First-principles data

Experimentally, MgO (Fm-3m) has a highest zone-centre phonon of 396.5 cm⁻¹ (rocksalt, single crystal, 295 K, infrared reflectance). At the PBEsol level, B1 MgO (remark: without LO-TO splitting) shows a highest-frequency Γ mode without LO–TO splitting of 393 cm-1.